First-principles data

With DFT-PBE, we obtain for Li4CuF5 in R-3m, #166 an atomic volume of 9.0 Å³ per atom.
Measurements on LiBr (Fm-3m) find a volume of 20.81 Å³/atom (diffraction). Calculations on rock-salt LiBr in Fm-3m with DFT (LDA) yield an atomic volume of 18.7 Å³ per atom.
With DFT-PBE, we obtain for ordered In0.5Ga0.5N in Cm, #8 (-1.6% [100] uniaxial strain) an atomic volume of 13.7 Å³ per atom.
With MACE-MPA-0 (machine-learned potential), we obtain for NbMn2 in P63/mmc (-1.5% uniaxial strain along [11-20]) an atomic volume of 13.1 Å³ per atom.
With DFT-PBE, we obtain for Ba2ZrPbO6 in P4/mmm, #123 an atomic volume of 15.8 Å³ per atom.
Calculations on ordered Hf0.6Zr0.4N in R-3m, #166 (external pressure of 4 GPa) with DFT-r2SCAN yield an atomic volume of 11.6 Å³ per atom.
Calculations on Ba2ZrSnO6 in P4/mmm with MACE-MPA-0 (machine-learned potential) yield an atomic volume of 15.0 Å³ per atom.
With SevenNet-0 (machine-learned potential), we obtain for MnCoSn4 in I422, #97 (remark: not the ground state) an atomic volume of 19.4 Å³ per atom.
With DFT (LDA), we obtain for K3Cl2I in P-6m2, #187 (external pressure of 6 GPa) an atomic volume of 26.4 Å³ per atom.
With MACE-MPA-0 (machine-learned potential), we obtain for SnGe2O6 in C2, #5 ((010) biaxial strain, ε = -1%) an atomic volume of 15.5 Å³ per atom.
Calculations on NbWCN in Pmma, #51 ((001) biaxial strain, ε = -1.5%) with DFT-PBE yield an atomic volume of 10.3 Å³ per atom.
In the lab, CaZrO3 (Pm-3m) shows a volume of 12.99 Å³/atom (diffraction). Calculations on cubic CaZrO3 in Pm-3m with DFT-PBE yield an atomic volume of 14.1 Å³ per atom.